DFT results

With r2SCAN, we obtain for hexagonal ZrNi6Si4 (P-6m2) a lattice constant a of 6.521 Å and a lattice constant c of 3.593 Å.
Calculations on a N-for-S substitution (NS) (site 2 of 3) in monoclinic KCeSiS4 (P21/m) (doped with 6.25% nitrogen) with PBEsol yield a lattice constant a of 6.331 Å, a lattice constant b of 6.461 Å, a lattice constant c of 8.587 Å, a mean distance from the doped site to its nearest neighbour of 1.682 Å and a change in volume per atom of -2.459 %.
With r2SCAN, we obtain for a Ru-for-Zn substitution (RuZn) (site 5 of 8) in trigonal ZnS (P3m1) (1 out of 24) a lattice constant a of 3.804 Å, a lattice constant c of 25.02 Å, a mean distance from the doped site to its 4 nearest neighbours of 2.346 Å and a change in volume per atom of 0.097 %.
Calculations on NiTe (R3m) with r²SCAN+D3(BJ) yield a lattice constant a of 3.809 Å, a lattice constant c of 19.77 Å, a density of 7.475 g/cm³, a mean distance to the nearest neighbour of 2.461 Å and a mean spacing of the layers of 6.589 Å. In the lab, NiTe (NiAs type, P63/mmc) shows a density of 8.37 g/cm³ (X-ray density, X-ray powder diffraction).
With r²SCAN+rVV10, we obtain for rhombohedral Sb2Te3 a lattice constant a of 4.286 Å and a lattice constant c of 30.93 Å. Experimentally, Sb2Te3 (R-3m) has a = 4.267, c = 30.451 Å (Bi2Te3-type rhombohedral, 300 K, hexagonal setting, neutron powder diffraction).
With r²SCAN+D3(BJ), we obtain for monoclinic AgSO3 (C2/m) a lattice constant a of 6.856 Å, a lattice constant b of 7.558 Å, a lattice constant c of 6.678 Å, a density of 4.061 g/cm³, a mean distance to the nearest neighbour of 1.637 Å and a β of the conventional cell of 117.3 °.
With r²SCAN+D3(BJ), we obtain for Ge substituting for N in AgNCO (P21/m) (1 in 8) a lattice constant a of 3.297 Å, a lattice constant b of 6.642 Å, a lattice constant c of 5.569 Å, a mean distance from the doped site to its nearest neighbour of 1.892 Å and a change in volume per atom of 7.430 %.
With r2SCAN, we obtain for a Pd-for-Pt substitution (PdPt) (site 2 of 2) in orthorhombic Pt2Al (Pnma) (doped with 12.5% palladium) a lattice constant a of 5.410 Å, a lattice constant b of 4.076 Å, a lattice constant c of 7.920 Å, a mean distance from the doped site to its 13 nearest neighbours of 2.795 Å and a change in volume per atom of -0.261 %.
Calculations on Ti4NiAg (P4/mmm) with r2SCAN yield a lattice constant a of 2.971 Å, a lattice constant c of 10.73 Å, a density of 6.279 g/cm³, a mean distance to the nearest neighbour of 2.713 Å and a mean distance from Ag to its 12 nearest neighbours of 2.924 Å.
Calculations on Mg2SiO4 (Fd-3m) with HSE06 yield a lattice constant a of 8.057 Å, a density of 3.574 g/cm³, a mean distance to the nearest neighbour of 1.777 Å and a mean distance from Si to its 4 nearest neighbours of 1.662 Å. Experiment gives it a = 8.065 Å (γ, spinel type (ringwoodite), single crystal) and a density of 3.563 g/cm³ (ringwoodite).
With r2SCAN, we obtain for a Cd-for-Cu substitution (CdCu) (site 1 of 3) in orthorhombic Pt3Cu5 (Cmmm) (1 out of 20) a lattice constant a of 7.150 Å, a lattice constant b of 7.679 Å, a lattice constant c of 3.855 Å, a mean distance from the doped site to its 12 nearest neighbours of 2.718 Å and a change in volume per atom of 1.579 %.
Calculations on an Ag-for-Ru substitution (AgRu) in tetragonal CrRuIr6 (P4/mmm) (1 out of 4) with r2SCAN yield a lattice constant a of 5.412 Å, a lattice constant c of 3.830 Å, a mean distance from the doped site to its 12 nearest neighbours of 2.765 Å and a change in volume per atom of 0.571 %.
Calculations on rhombohedral La3MoO6 (R-3) with HSE06 (remark: not the ground state) yield a lattice constant a of 10.06 Å and a lattice constant c of 11.12 Å.
Calculations on orthorhombic KLiBr2 (Cmcm) with HSE06 yield a lattice constant a of 4.291 Å, a lattice constant b of 14.69 Å, a lattice constant c of 7.623 Å, a density of 2.845 g/cm³, a mean distance to the nearest neighbour of 2.732 Å and a shortest distance between two atoms of 2.528 Å.
With r2SCAN, we obtain for Sn substituting for As in PdAsO4 (I41md) (1 in 6) a lattice constant a of 6.512 Å, a lattice constant c of 6.014 Å, a mean distance from the doped site to its 6 nearest neighbours of 2.046 Å and a change in volume per atom of 0.906 %.
With r2SCAN, we obtain for monoclinic Zn6SSe2Te3 (Cm) a lattice constant a of 21.50 Å, a lattice constant b of 4.140 Å and a lattice constant c of 7.166 Å.